First-principles data

formula; space group; case; measured; method; calculated E_gap [eV]
InBr; Cmcm; (010) slab, 6.0 Å slab; InBr (Cmcm): band gap 2.13 eV (an indirect exciton gap, at 2 K, by wavelength-modulated absorption, on a single crystal); DFT (PBE); 2.42
Ga2PAs; Pm; -; Ga2PAs (alloy, F-43m): band gap 2.0 eV (300 K); HSE06@PBE; 1.91
ordered MgS0.5Se0.5; P3m1; -; -; HSE06 hybrid DFT; 3.66
ordered TlSe0.75S0.25; Fmm2; -; -; HSE06 hybrid DFT; 0.84
sphalerite-type CdSe; -; (110) slab, 4.4 Å slab; bulk CdSe (sphalerite, F-43m): band gap 1.7 eV (300 K, direct); HSE06@PBE; 2.66
3R-WS2; R3m; sheet, 3 layers; WS2 (R3m): band gap 2.38 eV (nanostructure, 1 layer, 295 K, scanning tunnelling spectroscopy); HSE06 hybrid DFT; 1.72
BN; P-6m2; -; optical gap 6.04 eV (deep-UV cryogenic micro-photoluminescence of the exciton); HSE06@PBE; 5.64
LuCuAuIn; F-43m; -; -; r2SCAN meta-GGA; 0.00